DFT results

YLaTaNbO8 (P2, monoclinic)
functional: HSEsol
computed band gap: 5.0 eV

ordered Ga1.5Al0.5O3 (Cm, monoclinic), -2.4% strain applied along the [010] axis
functional: HSE06@PBE
computed band gap: 4.3 eV
lab value: Ga1.5Al0.5O3 (alloy, monoclinic beta, C2/m): band gap = 5.15 eV (film, XPS energy loss onset)

Sn4PtS2Se8 (P3m1)
functional: r²SCAN
computed band gap: 0.2 eV

Nb2WTaO8 (Pmmm), on the lattice of Nb2WVO8
functional: r²SCAN
computed band gap: 0.0 eV

TiSi2O6 (C222, orthorhombic), in the unit cell of SnSi2O6
functional: PBE
computed band gap: 4.0 eV

BiSbTe3, 2D form, under an in-plane biaxial strain of +1%
functional: GLLB-SC
computed band gap: 1.3 eV

ordered ZnS0.5Se0.5 (P-4m2, tetragonal), +2.4% strain applied along the [001] axis
functional: PBE0@PBE
computed band gap: 3.2 eV

KAgPdBr4 (Pmmm, orthorhombic)
functional: HSE06@PBE
computed band gap: 2.1 eV

HfZrSnSe6 (P3m1)
functional: PBE+D3(BJ)
computed band gap: 0.2 eV

P2FeGaO6 (R3m, rhombohedral)
functional: PBEsol
computed band gap: 0.4 eV

HfWO5 (Pm, monoclinic), under +1.2% shear between [010] and [001]
functional: HSE06@PBE
computed band gap: 3.3 eV

ScAlGaN3 (Cm, monoclinic)
functional: PBE0
computed band gap: 4.9 eV

Ca3BaS (Pm-3m, cubic)
functional: AM05
computed band gap: 0.0 eV

Ta2Nb4C3 (P-3m1, trigonal), -0.75% strain applied along the [1-100] axis
functional: LAK
computed band gap: 0.0 eV

wurtzite cadmium(II) telluride (P63mc, hexagonal)
functional: HSE06@PBE
computed band gap: 1.5 eV
lab value: CdTe (P63mc): band gap = 1.47 eV (film, UV-Vis absorption)

YSb3Te6, 2D form, in the unit cell of BiSb3Te6
functional: HSE06
computed band gap: 1.2 eV

Co2OS (P-4m2, tetragonal), spin polarization neglected
functional: HSE06
computed band gap: 0.0 eV

2H-stannic sulfide, biaxial ε∥ = -3.6%, (0001) plane
functional: r2SCAN+D3(BJ)
computed band gap: 1.7 eV
lab value: SnS2 (P-3m1): band gap = 2.2 eV (n-type)

Fe2S2Se, 2D form
functional: PBE
remark: not the ground state
computed band gap: 0.0 eV

GeSnS2 (Pma2)
functional: mBJ
computed band gap: 1.0 eV

manganese metatitanate-II
functional: r²SCAN
remark: not the ground state
computed band gap: 1.1 eV

t-tellurium
functional: PBE
computed band gap: 0.2 eV
lab value: band gap = 0.33 eV (298 K)

Nb2WMoSe8 (Imm2, orthorhombic), under biaxial strain of +3% in the (010) plane, other dimensions fixed
functional: r2SCAN+rVV10
computed band gap: 0.0 eV

HfNb2TaC4 (R3m)
functional: LDA (VWN)
computed band gap: 0.0 eV

cubic strontium titanium trioxide (Pm-3m, cubic), +2% strain applied along the [001] axis
functional: HSE06
computed band gap: 3.2 eV
lab value: unstrained SrTiO3 (cubic perovskite, Pm-3m): band gap = 3.2 eV

akimotoite (magnesium metasilicate) (R-3, rhombohedral), biaxial ε∥ = -2%, (0001) plane
functional: mBJ
computed band gap: 8.0 eV
lab value: unstrained MgSiO3 (enstatite, Pbca): band gap = 8.8 eV (300 K, normal-incidence specular reflectance)

In2AlP3 (P3m1)
functional: GW (G0W0@LDA)
computed band gap: 1.8 eV

Rb4AgCl5 (Immm, orthorhombic)
functional: PBE0@PBE
computed band gap: 5.1 eV

FeCo2Sn3 (Cmmm, orthorhombic), +1% strain applied along the [100] axis
functional: PBE
computed band gap: 0.0 eV

Cs2AgBiBr6 (caesium silver bismuth bromide) (Fm-3m, cubic), -0.75% strain applied along the [111] axis
functional: PBEsol
computed band gap: 1.1 eV
lab value: unstrained Cs2AgBiBr6 (double perovskite, Fm-3m): band gap = 1.95 eV

Ge8SSe4Te3 (Pm), +3% uniaxial strain along [010]
functional: HSE06@PBE
computed band gap: 0.9 eV

In3GaSe2S2 (P3m1, trigonal)
functional: GW (G0W0@PBE)
computed band gap: 1.3 eV